DFT results

Q: What does r2SCAN meta-GGA give for LaInS3 [Pnma]?
A: The volume is 22 Å³ per atom.

Task: estimate the r2SCAN meta-GGA result for Ba₂C [C2/m, monoclinic].
Answer: volume 40 Å³ per atom

Q: What does HSE06 hybrid DFT give for Al₂Ge₂O₇ [C2/c, monoclinic]?
A: The volume is 12 Å³ per atom.
When Al2Ge2O7 (C2/c) is measured, the volume is 11.39 Å³/atom (diffraction).

Task: estimate the r2SCAN meta-GGA result for Sr4Au7Sn9 [P-4m2].
Answer: volume 26 Å³ per atom

Task: estimate the r2SCAN meta-GGA result for Ti₂VO₅ [Cmcm, orthorhombic].
Answer: volume 11 Å³ per atom

Q: What does r2SCAN meta-GGA give for Ba₄Zn₃Al [Pmm2, orthorhombic]?
A: The volume is 35 Å³ per atom.

Q: What does r2SCAN+U give for Li₆Ni₉(PO₄)₈ [P1̄, triclinic]?
A: The volume is 10 Å³ per atom.

Q: What does r2SCAN meta-GGA give for Pd₅Al₆ [P3̄m1, trigonal]?
A: The volume is 15 Å³ per atom.

Task: estimate the r2SCAN meta-GGA result for Mg₂PtGe₂ [C2/m, monoclinic].
Answer: volume 18 Å³ per atom

Task: estimate the r2SCAN+rVV10 result for Na3Mg2In3 [R-3m].
Answer: volume 24 Å³ per atom

Q: What does r2SCAN meta-GGA give for DyMgAg [P6̄2m, hexagonal]?
A: The volume is 23 Å³ per atom.

Q: What does r2SCAN meta-GGA give for Cu2HfSn [P63/mmc]?
A: The volume is 17 Å³ per atom.

Task: estimate the r2SCAN+rVV10 result for Zn4Si2O7(OH)2·H2O [Imm2].
Answer: volume 11 Å³ per atom
In the lab, Zn4Si2O7(OH)2·H2O (Imm2) shows a volume of 11.46 Å³/atom (70 K, diffraction).

Task: estimate the r2SCAN+rVV10 result for LiInTeS [I2₁2₁2₁, orthorhombic].
Answer: volume 27 Å³ per atom

Task: estimate the r2SCAN meta-GGA result for Sc₇HfB₁₆ [P6/mmm, hexagonal].
Answer: volume 10 Å³ per atom

Task: estimate the r2SCAN+rVV10 result for Cd₄BeTe₅ [R3m, rhombohedral].
Answer: volume 32 Å³ per atom